DFT results

Ga6 In1 N7 (R3m), -1% uniaxial strain along [1-100] / GGA-PBEsol / volume 11.9 Å³ per atom
Zn7Ni (Fm-3m) / SCAN+rVV10 / volume 12.8 Å³ per atom
WNb2S6 (P-6m2) / GFN1-xTB (tight binding) (remark: doubtful: it relaxed to a cell whose proportions differ from the given one's by over 8%) / volume 16.7 Å³ per atom
Se4 V2 Zn1 (C2/m), +1% biaxial strain in the (001) plane / PET-OMAD-S (machine-learned potential) / volume 18.1 Å³ per atom
Au4 Bi1 Sb1 Sn2 (F222) / PET-MAD-S 1.6 (machine-learned potential) (remark: doubtful: it relaxed to a cell whose proportions differ from the given one's by over 8%) / volume 23.8 Å³ per atom
Hf2 S2 Se4 Ta1 (Cm) / rVV10 / volume 23.7 Å³ per atom
NpB2Si (R-3m) / PET-OMat-S (machine-learned potential) / volume 15.0 Å³ per atom
B4 Ca1 O7 (Cmcm), +1.2% biaxial strain in the (001) plane / r²SCAN / volume 8.4 Å³ per atom
S1 Se3 Sn5 Te1 (R3m) / r²SCAN / volume 28.2 Å³ per atom
Cd4 S2 Se1 Sn4 Te5 (P2/m) / PET-OMat-S (machine-learned potential) / volume 27.9 Å³ per atom
C10H22Cl4Se2Sn (C2/c), at 0.5 GPa / r²SCAN+D3(BJ) / volume 10.8 Å³ per atom [lab value: C10H22Cl4Se2Sn (C2/c) at ambient pressure: volume 11.67 Å³/atom (120 K, diffraction)]
C6H5FN2 (P-1) / r²SCAN+D3(BJ) / volume 10.0 Å³ per atom
Cu5 Ni1 Sn2 (Pmm2) / GGA-PBEsol / volume 13.5 Å³ per atom
Au2 Ca5 (C2/c), -3.6% uniaxial strain along [010] / r²SCAN / volume 31.4 Å³ per atom [lab value: unstrained Au2 Ca5 (C2/c): volume 31.50 Å³/atom (diffraction)]
As2 C3 Ta5 (R-3m) / PET-OMat-S (machine-learned potential) / volume 13.7 Å³ per atom
Ca5 Ga2 P4 (Cmce) / r²SCAN / volume 27.2 Å³ per atom
PbGe4 (R-3m) / r²SCAN / volume 26.0 Å³ per atom
RhPd5 (Cmmm) / r²SCAN+SOC / volume 14.7 Å³ per atom
NiAs-type NbS (P63/mmc), +1.5% uniaxial strain along [1-100] / HSE06 / volume 15.3 Å³ per atom [lab value: unstrained NbS (P63/mmc): volume 15.42 Å³/atom (diffraction)]
Ba2 O6 Sr1 W1 (C2/m) / r²SCAN / volume 15.9 Å³ per atom
Mo1 O6 Re1 (P4/mmm) / r²SCAN / volume 13.5 Å³ per atom
CCl3F3Si (C2/m) / SevenNet-l3i5+D3(BJ) (machine-learned potential) / volume 21.5 Å³ per atom [lab value: volume 21.24 Å³/atom (diffraction)]
Ge2 Pb3 Sn1 (I-4m2) / GGA-PBEsol / volume 33.6 Å³ per atom
Al4 As3 Sb1 (P-4m2) / BEEF-vdW / volume 25.3 Å³ per atom
Co2 Sc1 Sn1 (Pm-3m) / LDA (remark: doubtful) / volume 14.0 Å³ per atom [lab value: Co2 Sc1 Sn1 (Fm-3m): volume 14.81 Å³/atom (diffraction)]
Ag7AuCd2Sb (Cm) / r²SCAN / volume 18.5 Å³ per atom
Bi1 Cu1 In8 Ni2 (P422) / HSE06 / volume 21.7 Å³ per atom
C1 Cr1 N2 V2 (I4/mmm) / GGA-PBEsol (remark: not the ground state) / volume 8.5 Å³ per atom
Lu1 Sb5 Y4 (I4/m) / r²SCAN / volume 29.6 Å³ per atom
Pd1 Sn4 (Ccce) / r²SCAN / volume 24.2 Å³ per atom [lab value: volume 23.55 Å³/atom (diffraction)]
Sn2GeTeSe3 (P1), P1 order with 46% unlike pairs / PET-OMat-S (machine-learned potential) / volume 28.4 Å³ per atom
Pt1 Si4 (Ccce), at 2.5 GPa / LDA / volume 14.8 Å³ per atom